At the r2SCAN level, Mg₄V₂O₉ (P-3c1, No. 165) shows a volume per atom of 9.9 Å³ per atom.
According to r2SCAN, Hf₂In₄C₅ (R-3m, No. 166) has a volume per atom of 15.1 Å³ per atom.
According to r2SCAN, UIr₃B₂ (P6/mmm, No. 191) has a volume per atom of 13.5 Å³ per atom. Experiment gives UIr3B2 (P6/mmm) a volume of 13.24 Å³/atom (diffraction).
According to HSE06, ordered In₀.₇₅Al₁.₂₅O₃ (Ia-3d, No. 230) has a volume per atom of 10.3 Å³ per atom.
According to r2SCANh, ZrSi₂O₆ (C2/c, No. 15) has a volume per atom of 12.8 Å³ per atom.
According to r2SCAN, Li3PdH2 (P4/mmm) has a volume per atom of 11.6 Å³ per atom.
At the r2SCAN+rVV10 level, Cu₂CdGeTe₂Se₂ (Fmm2, No. 42) shows a volume per atom of 25.4 Å³ per atom.
According to PBEsol, Ti6SnSb (Pm-3) has a volume per atom of 17.2 Å³ per atom.
At the r2SCAN level, rock-salt SnTe (Fm-3m) shows a volume per atom of 32.3 Å³ per atom. In the lab, it shows a volume of 31.55 Å³/atom (diffraction).
At the r2SCAN+rVV10 level, ordered Hf₀.₅Zr₀.₅C (P4/mmm, No. 123) shows a volume per atom of 12.7 Å³ per atom.
At the r2SCAN level, Sc₂TiN₃ (C2/m, No. 12) shows a volume per atom of 10.6 Å³ per atom.
At the r2SCAN+rVV10 level, Pd2S3 (Pmmn) shows a volume per atom of 21.2 Å³ per atom.
According to r2SCAN+U, Na₃MoO₄ (Pmn2₁, No. 31) has a volume per atom of 15.5 Å³ per atom.
At the r2SCAN0 level, La2Si3O9 (P63/m) shows a volume per atom of 14.4 Å³ per atom.
According to r2SCAN+rVV10, AlSnF₅ (Immm, No. 71) has a volume per atom of 14.7 Å³ per atom.
At the HSE06 level, Hf₂ZrN₄ (Pnma, No. 62) shows a volume per atom of 12.2 Å³ per atom.